Computed values

Crystal & Symmetry & Case & Method & Calculated E$_{gap}$ [eV] & observed \\
\hline
Er$_{2}$Si$_{2}$O$_{7}$ & C2/m & - & mTASK & 2.72 & - \\
(001) TiCaF$_{6}$ surface & Fm$\bar{3}$m & slab thickness = 16.5 Å & HSE06 & 6.94 & - \\
(110) Fe$_{4}$Ge surface & I4/m & slab thickness = 4.4 Å & HSE06 & 0.00 & - \\
(100) RuYSi surface & P4/nmm & slab thickness = 18.7 Å & HISS & 0.00 & - \\
Ti3Cu2 & I4/mmm & - & HSEsol & 0.00 & - \\
Al$_{3}$Mn & P4$_{2}$/mnm & - & HSE06 & 0.38 & Al3Mn (phase not stated): band gap = 0 eV (metallic, no gap) \\
Au4Ag7Sb & C2/m & (110) surface, 11.2 Å film & HSE06 & 0.00 & - \\
AgAuMgBa & R3m & - & HSE06 & 0.00 & - \\
(100) CuNiYSi$_{2}$ surface & I$\bar{4}$m2 & slab thickness = 11.8 Å & r2SCAN & 0.00 & - \\
SnMgO$_{2}$ & Pmm2 & sheet, 1L & HISS & 3.58 & - \\
L12 Mn3Sb & Pm-3m & (111) surface, 4.3 Å film & PBEsol+DMFT & 0.00 & - \\
TiMo2SiC4 & P3m1 & (11-20) surface, 5.0 Å film & HSE06 & 0.28 & - \\
Ca2Pb & Pnma & (100) surface, 7.4 Å film & HSEsol & 0.47 & bulk Ca2Pb (PbCl2 type, Pnma): band gap = 0.46 eV \\
(100) Pb$_{2}$SSe surface & Pmn2$_{1}$ & slab thickness = 6.4 Å & r2SCAN & 0.89 & bulk PbS0.5Se0.5 (alloy, Fm-3m): band gap = 0.33 eV (300 K) \\
Pd$_{2}$LaMgGe$_{2}$ & - & (10-10) film, approximately 8 Å thick, indexed in the ordered unit cell, with Pt on the outermost Pd sites & HSE06 & 0.00 & - \\
ScPO$_{4}$ & Cmcm & - & HSE06 & 5.43 & ScPO4 (I41/amd): band gap = 7.2 eV \\
Cu$_{2}$AuAgPt$_{3}$ & P1 & - & HSE06 & 0.00 & - \\
MoWSeTe$_{3}$ & Pmn2$_{1}$ & sheet, N = 2 layers & HSEsol & 1.24 & - \\
Sc2ZrCo3 & P4/mmm & - & optPBE-vdW & 0.00 & - \\
AlAgO$_{2}$ & I$\bar{4}$2d & - & HISS & 3.20 & AlAgO2 (Pna21): optical gap = 2.8 eV (give or take 0.1, at an unstated temperature, by diffuse reflectance, on a powder) \\
Co$_{3}$Ti & - & (0001) film, about 8 Å thick, with tantalum in place of the outermost titanium & BEEF-vdW & 0.00 & - \\
(100) GaPd$_{2}$Sc$_{2}$ surface & Immm & slab thickness = 8.5 Å & HSE06 & 0.00 & - \\
(100) Ca$_{2}$SrBaSb$_{2}$O surface & I4mm & slab thickness = 4.8 Å & r2SCAN+rVV10 & 0.88 & - \\
(11$\bar{2}$0) Sr$_{2}$P surface & R$\bar{3}$m & slab thickness = 11.1 Å & HSE06 & 0.00 & - \\